Computed values

orthorhombic AgSi2As3 in No. 36 by HSEsol -> high-frequency relative permittivity 12.53, lowest zone-centre optical mode frequency 40 1/cm, highest phonon frequency at Γ with the non-analytical term correction 435 1/cm
monoclinic OsAsS in No. 4 by DFT-HSE06 -> calculated direct gap E_g^dir 2.35 eV, calculated E_g (with SOC) 1.95 eV [observed: OsAsS (P21/c): band gap 1.3 eV]
Sr2LaTi3O9 in P-3c1 by DFT-r2SCAN -> shear modulus μ 89 GPa, Young's modulus of elasticity 230 GPa
cubic Zr6In2N in No. 225 by DFT-r2SCAN (remark: the magnetic order is undecided) -> max. atomic moment 0.06 μB, magnetic polarization J 0.06 T, unsigned degree of spin polarisation at E_F 68 %, energetic preference for ferromagnetism over the lowest-lying alternative ordering 3 meV per magnetic atom
orthorhombic La2MgO4 in No. 57, (111) slab by DFT-r2SCAN -> γ_surf 0.97 J m⁻²
monoclinic Cs3AlBi2 in No. 12, (20-1) slab by r2SCAN+rVV10 -> γ_surf 0.18 J m⁻²
monoclinic PbAuF5 in No. 15 by r2SCAN+rVV10 -> crystallographic density D_x 7.13 g/cm3, energy relative to the most stable decomposition products 41 meV/atom, cohesive energy (E_coh) 3.41 eV per atom
trigonal RuBeSi in No. 153, temperature: 300 by Boltzmann equation in PET-MAD, on a structure that the potential relaxed and DFT didn't -> average lattice thermal conductivity at 300 K from the Boltzmann transport equation with a machine-learned potential 16.56 W m⁻¹ K⁻¹, MLIP-BTE lattice thermal conductivity κ_L in the best-conducting direction at 300 K 17.48 W m⁻¹ K⁻¹, smallest principal value of the MLIP-based BTE lattice thermal conductivity tensor at 300 K 16.11 W m⁻¹ K⁻¹, highest-to-lowest directional ratio of lattice thermal conductivity κ_l at 300 K obtained by solving the BTE with a machine learning potential (MLP) 1.08, Tr(κ_L)/3 of the isotope-pure crystal at 300 K from the phonon Boltzmann equation with an ML interatomic potential 17.33 W m⁻¹ K⁻¹, average fractional linewidth Γ/ω at T = 300 K from the phonon BTE with an ML potential 0.82 %
tetragonal TiPt5Cd2 in No. 123 by anisotropic Eliashberg theory in r2SCAN -> anisotropic Migdal–Eliashberg critical temperature T_c calculated with r²SCAN 0.0 K
orthorhombic AgBSe2 in No. 33 by DFT-HSE06 -> calculated direct gap E_g^dir 2.74 eV
BeTa2SiO8 in I-4m2, (100) surface by DFT-r2SCAN -> IP 7.77 eV
rhombohedral Ho2Mg3Ga6Al9 in No. 166 by DFT-r2SCAN -> E_p,mid/E_p,max of the three principal plasma energies 1, solar absorptance of a flat surface 21 %, daylight transmittance at a film thickness of 10 nm 10 %, plasmonic quality factor −ε_1/ε_2 at 532 nm 1.00, reflectivity at 532 nm 78 %, difference in %R between polarizations (λ = 532 nm) 2 points
Y2N in R-3m, (10-14) surface by r2SCAN+rVV10 -> γ_surf 1.18 J m⁻²
monoclinic ordered Mg0.5Hg0.5Au2O4 in No. 13 by DFT-r2SCAN -> average volume per atom 12.6 Å³/atom
tetragonal vanadium(V) oxide in No. 129 by DFT-HSE06 -> calculated direct gap E_g^dir 2.20 eV [observed: V2O5 (Pmmn): smallest direct gap 2.3 eV (powder, diffuse reflectance)]
cubic titanium hydride, (111) slab by DFT-r2SCAN -> electron work function 4.03 eV
Ca2La3GeAs2N in Cmcm, (011) surface by DFT-r2SCAN -> γ_surf 0.82 J m⁻²
cubic In4SbTe3 in No. 221 by r2SCAN, for the best-conducting or the mean polarisation (remark: above a zero of ε1 at 1.37 eV that is too damped to count) -> lowest plasmon energy for the electric field along the most conductive direction or averaged over directions 14.16 eV
In4Te7Se3 in Pm, gap: HSE06, wavelength: 1310, thickness: 500 by r2SCAN+rVV10 with independent particles and HSE06's gap, at long wavelengths -> index of refraction n(λ → ∞) at the independent-particle level 3.36, Δn(ω→0) in the IPA 0.681
monoclinic Co4Al13 in No. 12 by DFT-r2SCAN -> shear modulus μ 74 GPa, Young's modulus of elasticity 186 GPa
monoclinic MgIn2GeN4 in No. 7 by r2SCANh -> high-frequency relative permittivity 5.54, lowest zone-centre optical mode frequency 104 1/cm, highest phonon frequency at Γ with the non-analytical term correction 760 1/cm
tetragonal Li7CN2 in No. 123 by DFT-r2SCAN -> shear modulus μ 8 GPa, Young's modulus of elasticity 20 GPa
antifluorite lithium sulfide in No. 225, temperature: 300, grain: 20 by Boltzmann equation in the hybrid HSE06 -> average lattice thermal conductivity at 300 K from the Boltzmann transport equation (HSE06) 13.09 W m⁻¹ K⁻¹, HSE06 Boltzmann-transport lattice thermal conductivity κ_l along the poorest-conducting direction at 300 K 13.09 W m⁻¹ K⁻¹, κ_L,max/κ_L,min at 300 K (HSE06, BTE) 1.00, average phonon linewidth as a percentage of frequency at 300 K from a BTE calculation at the HSE06 level 1.66 %, wave-like tunneling fraction of κ_L at 300 K from the Boltzmann transport equation with HSE06 2.02 %, directionally averaged HSE06 κ_L at 300 K with 20 nm grains 6.4 W m⁻¹ K⁻¹
cubic La3Cu3Bi4 in No. 220, (100) slab by DFT-r2SCAN (remark: may be polar) -> γ_surf 0.96 J m⁻²